Simulation summary

| formula | space group | system | method | remark | result | observed |
|---|---|---|---|---|---|---|
| Ca2Cu3Si | R-3m | - | r2SCAN | - | bulk resistivity × MFP, c direction 9.946 10⁻¹⁶ Ω m² | - |
| Bi2Se2IBr | Pm | under uniaxial strain of +1.6% in the [001] direction | HSE06+D3 | - | maximum first-shell I–neighbour separation r_max 3.333 Å; strain averaged over the two transverse directions -0.607 % | - |
| iridium oxide | P42/mnm | - | r2SCAN | - | cell parameter a 4.488 Å; lattice constant c 3.161 Å; density ρ 11.70 g/cc; mean distance to the closest neighbouring atom 1.958 Å; mean bond length at the Ir site for 6-fold coordination 1.982 Å | a = 4.498, c = 3.154 Å (tetragonal), density = 11.66 g/cm³ (tetragonal) |
| chalcostibite copper antimony disulfide | - | external pressure of 2 GPa | PBEsol | without LO-TO splitting | top zone-centre optical mode 358 1/cm | CuSbS2 (orthorhombic chalcostibite, Pnma): highest zone-centre phonon = 332 cm⁻¹ (film, Raman spectroscopy) |
| rhombohedral barium bismuthate | R-3 | ε_biax = +2.25% in the (11-20) plane | PET-MAD-S 1.6 (machine-learned potential) | doubtful: the cells may differ in a second way, such as a distortion that only some of them made, so their differences needn't come from the stated change | wavenumber of the lowest-lying optical phonon at the Brillouin zone centre (negative if imaginary) 64.00 1/cm | - |
| Hf6N2O | P-31m | - | PBEsol | - | stiffness matrix element C33 343.5 GPa; stiffness matrix element C44 106.4 GPa; ν_VRH 0.257; longitudinal sound velocity vl (polycrystalline) 4.962 km s⁻¹; transverse elastic wave velocity in the polycrystal 2.838 km s⁻¹; elastic Debye temperature θD 380.9 K | - |
| K2Al2Po3Te | Fmm2 | - | PBEsol | - | B0 20 GPa | - |
| Y2BiSbS6 | Pm | - | HSE06 | - | theoretical band gap 1.4 eV | - |
| Al2TeSe4 | I4/m | biaxially strained by +2% in the (001) plane, cell otherwise fixed | r2SCAN | - | energy difference ΔE with respect to the unstrained lattice 2.237 meV/atom; mean in-plane normal stress in the tension-positive convention 0.680 GPa | - |
| Zn2ZrO4 | Imma | - | r2SCAN | - | density ρ 5.731 g/cc; mean distance to the closest neighbouring atom 2.028 Å; cell parameter a 5.995 Å; cell parameter along the b axis 6.328 Å; lattice constant c 8.737 Å; ⟨d⟩ from the Zr site to its 6 NNs 2.101 Å | - |
| RbHO | Cmc21 | - | SOGGA11-X | - | theoretical direct band gap 7.112 eV | - |
| Y2Hf2RuIr3 | I4mm | - | PBEsol | - | average volume per atom 18 A^3/atom | - |